At the DFT-r2SCAN level, ordered Ta$_{0.5}$Nb$_{0.5}$C in P-6m2, #187 shows a N(E) within ~0.2 eV of E$_{F}$ of 0.432 states/eV per atom, an average band velocity magnitude at E$_{F}$ of 6.148 10⁵ m/s, a polarization-averaged intraband plasma energy of 6.339 eV, a basal-plane Drude plasma energy ħω_p of 5.596 eV, a free-carrier plasma energy in the c direction of 7.611 eV and a ρ$_{0λ}$ averaged over transport directions of 9.053 10⁻¹⁶ Ω m².

At the DFT-PBEsol level, B2 RuAl in Pm-3m, #221 (+2.4% isotropic strain within the (001) plane) shows a N(E) within ~0.2 eV of E$_{F}$ of 0.801 states/eV per atom, an average band velocity magnitude at E$_{F}$ of 5.482 10⁵ m/s, a polarization-averaged intraband plasma energy of 7.715 eV, a basal-plane Drude plasma energy ħω_p of 7.688 eV, a free-carrier plasma energy in the c direction of 7.769 eV and a ρ$_{0λ}$ averaged over transport directions of 5.648 10⁻¹⁶ Ω m².

At the rSCAN level, NbRuRhAl in P4mm, #99 shows a N(E) within ~0.2 eV of E$_{F}$ of 0.612 states/eV per atom and an average band velocity magnitude at E$_{F}$ of 4.264 10⁵ m/s.

According to DFT (LDA), BaRh2 in Fd-3m has a N(E) within ~0.2 eV of E$_{F}$ of 1.334 states/eV per atom and a maximum local spin moment of 0.001 μ_B.

At the DFT-PBEsol level, Sb$_{2}$GaP$_{2}$As in I-4m2, #119 (lattice parameters set to In$_{2}$GaP$_{2}$As values) shows a N(E) within ~0.2 eV of E$_{F}$ of 0.480 states/eV per atom.

According to DFT-PBE, D022 NbPd3 in I4/mmm (+3.6% shear strain between [001] and [110]) has a N(E) within ~0.2 eV of E$_{F}$ of 0.493 states/eV per atom, an average band velocity magnitude at E$_{F}$ of 4.415 10⁵ m/s, a strain-induced change in total energy of 6.792 meV per atom and a shear stress of 3.877 GPa.

According to WC, ordered Mo$_{0.5}$W$_{0.5}$C in P-6m2, #187 has a N(E) within ~0.2 eV of E$_{F}$ of 0.170 states/eV per atom.

At the DFT-PBE level, WC-type TaC in P-6m2 shows a N(E) within ~0.2 eV of E$_{F}$ of 0.823 states/eV per atom and an average band velocity magnitude at E$_{F}$ of 3.663 10⁵ m/s.

According to DFT-r2SCAN, HfZrW2N4 in I-4m2 has a N(E) within ~0.2 eV of E$_{F}$ of 0.506 states/eV per atom.

At the DFT (LDA) level, fluorite-type NiSi$_{2}$ (+1.5% shear deformation between [001] and [110]) shows a N(E) within ~0.2 eV of E$_{F}$ of 0.295 states/eV per atom and an average band velocity magnitude at E$_{F}$ of 6.673 10⁵ m/s.

According to DFT-r2SCAN, RuWN in P4/nmm (on the lattice of ZrWN) has a N(E) within ~0.2 eV of E$_{F}$ of 0.926 states/eV per atom.

According to DFT-r2SCAN, W in P6/mmm, #191 has a N(E) within ~0.2 eV of E$_{F}$ of 1.246 states/eV per atom, an average band velocity magnitude at E$_{F}$ of 3.690 10⁵ m/s, a polarization-averaged intraband plasma energy of 6.529 eV, a basal-plane Drude plasma energy ħω_p of 5.372 eV, a free-carrier plasma energy in the c direction of 8.375 eV and a ρ$_{0λ}$ averaged over transport directions of 5.662 10⁻¹⁶ Ω m². As measured, W (Im-3m) has a plasma energy of 6.41 eV (Drude fit by eye to infrared optical constants), a plasma energy of 6.2 eV (295 K, Drude fit) and a product of resistivity and mean free path of 10.1 10⁻¹⁶ Ω m² (film, by Fuchs' model, Fuchs-Sondheimer fit of resistivity against thickness).

According to AM05, B1 ZrN has a N(E) within ~0.2 eV of E$_{F}$ of 0.321 states/eV per atom, an average band velocity magnitude at E$_{F}$ of 10.57 10⁵ m/s, a polarization-averaged intraband plasma energy of 8.997 eV and a ρ$_{0λ}$ averaged over transport directions of 6.585 10⁻¹⁶ Ω m². Experiment gives ZrN (Fm-3m) a plasma energy of 7.35 eV (film, 295 K, Drude-Lorentz fit to published optical spectra).

According to GFN1-xTB (tight binding), Ge$_{2}$SiC in P-4m2, #115 (+1.5% isotropic strain within the (001) plane) has a N(E) within ~0.2 eV of E$_{F}$ of 0.085 states/eV per atom, a strain-induced change in total energy of 3.794 meV per atom and a mean in-plane normal stress in the tension-positive convention of 2.238 GPa.

According to vdW-DF-C09, hexagonal MoP (P = 2 GPa) has a N(E) within ~0.2 eV of E$_{F}$ of 0.379 states/eV per atom and an average band velocity magnitude at E$_{F}$ of 6.355 10⁵ m/s.

According to DFT-PBEsol, NaGe$_{3}$ in Pm-3m, #221 (remark: doubtful) has a N(E) within ~0.2 eV of E$_{F}$ of 0.377 states/eV per atom and an average band velocity magnitude at E$_{F}$ of 7.334 10⁵ m/s.

At the DFT (LDA) level, Ru shows a N(E) within ~0.2 eV of E$_{F}$ of 0.744 states/eV per atom and an average band velocity magnitude at E$_{F}$ of 7.191 10⁵ m/s.

According to DFT-PBEsol, TaRuGe in P4/nmm has a N(E) within ~0.2 eV of E$_{F}$ of 0.610 states/eV per atom, a Hill shear modulus of 70.73 GPa, a Hill Young's modulus E$_{H}$ of 190.0 GPa, an elastic constant C$_{11}$ of 252.3 GPa, an elastic constant C$_{12}$ of 141.0 GPa and an elastic constant C$_{13}$ of 170.1 GPa.

According to vdW-DF-cx, alpha-Hf (+4.5% shear deformation between [0001] and [11-20]) has a N(E) within ~0.2 eV of E$_{F}$ of 0.810 states/eV per atom, an average band velocity magnitude at E$_{F}$ of 3.638 10⁵ m/s, a polarization-averaged intraband plasma energy of 4.200 eV, a ρ$_{0λ}$ averaged over transport directions of 13.50 10⁻¹⁶ Ω m², a strain-induced change in total energy of 6.932 meV per atom and a shear stress of 2.270 GPa.

According to DFT-r2SCAN, fluorite-type LaH$_{2}$ in Fm-3m, #225 (P = 10 GPa) has a N(E) within ~0.2 eV of E$_{F}$ of 0.275 states/eV per atom, an average band velocity magnitude at E$_{F}$ of 5.752 10⁵ m/s, a polarization-averaged intraband plasma energy of 4.329 eV and a ρ$_{0λ}$ averaged over transport directions of 15.78 10⁻¹⁶ Ω m². Experimentally, LaH2 (Fm-3m) has a plasma energy of 3.88 eV (film, ellipsometry).

At the DFT-PBEsol level, NaTiS$_{2}$ in R-3m, #166 shows a N(E) within ~0.2 eV of E$_{F}$ of 0.596 states/eV per atom, an average band velocity magnitude at E$_{F}$ of 3.209 10⁵ m/s, a Hill shear modulus of 42.18 GPa, a Hill Young's modulus E$_{H}$ of 104.8 GPa, an elastic constant C$_{11}$ of 136.4 GPa and an elastic constant C$_{12}$ of 32.68 GPa.

At the DFT-PBE level, TiMo$_{3}$ in Cmmm, #65 shows a N(E) within ~0.2 eV of E$_{F}$ of 0.894 states/eV per atom and an average band velocity magnitude at E$_{F}$ of 4.315 10⁵ m/s.

At the DFT-r2SCAN level, AlB2-type TaB2 in P6/mmm shows a N(E) within ~0.2 eV of E$_{F}$ of 0.333 states/eV per atom, an average band velocity magnitude at E$_{F}$ of 8.983 10⁵ m/s, a polarization-averaged intraband plasma energy of 9.348 eV, a basal-plane Drude plasma energy ħω_p of 9.262 eV, a free-carrier plasma energy in the c direction of 9.518 eV and a ρ$_{0λ}$ averaged over transport directions of 5.743 10⁻¹⁶ Ω m².

At the PW91 level, Hf$_{2}$Ge in I4/mcm, #140 (under biaxial strain of +1.5% in the (001) plane, other dimensions fixed) shows a N(E) within ~0.2 eV of E$_{F}$ of 0.402 states/eV per atom.

According to DFT (LDA), LaPb$_{3}$ in Pm-3m, #221 has a N(E) within ~0.2 eV of E$_{F}$ of 0.679 states/eV per atom.

According to DFT-PBE, CdO in Fm-3m, #225 (P = 2 GPa) has a N(E) within ~0.2 eV of E$_{F}$ of 0.036 states/eV per atom.

According to DFT-PBEsol, ZnCu in Pmma has a N(E) within ~0.2 eV of E$_{F}$ of 0.254 states/eV per atom, an average band velocity magnitude at E$_{F}$ of 11.53 10⁵ m/s, a polarization-averaged intraband plasma energy of 9.405 eV and a ρ$_{0λ}$ averaged over transport directions of 7.108 10⁻¹⁶ Ω m².

According to DFT (LDA), AlI in P6$_{3}$/mmc, #194 has a N(E) within ~0.2 eV of E$_{F}$ of 0.179 states/eV per atom and an average band velocity magnitude at E$_{F}$ of 5.988 10⁵ m/s.

According to DFT-PBEsol, PtCu$_{3}$ in Pm-3m, #221 (ε_[001] = -1.2%, uniaxial) has a N(E) within ~0.2 eV of E$_{F}$ of 0.458 states/eV per atom, an average band velocity magnitude at E$_{F}$ of 5.044 10⁵ m/s, a polarization-averaged intraband plasma energy of 6.633 eV, a basal-plane Drude plasma energy ħω_p of 6.588 eV, a free-carrier plasma energy in the c direction of 6.721 eV and a ρ$_{0λ}$ averaged over transport directions of 8.557 10⁻¹⁶ Ω m².

At the DFT (LDA) level, Be in P6$_{3}$/mmc, #194 (P = 1.5 GPa) shows a N(E) within ~0.2 eV of E$_{F}$ of 0.049 states/eV per atom.

According to DFT-r2SCAN, IrAl3 in P63/mmc (-4.5% biaxial strain in the (0001) plane, other dimensions held) has a N(E) within ~0.2 eV of E$_{F}$ of 0.198 states/eV per atom, a strain-induced change in total energy of 102.0 meV per atom and a mean in-plane normal stress in the tension-positive convention of -26.64 GPa.

According to SCAN, ZrAl$_{2}$ in P6/mmm, #191 (remark: doubtful) has a N(E) within ~0.2 eV of E$_{F}$ of 0.370 states/eV per atom.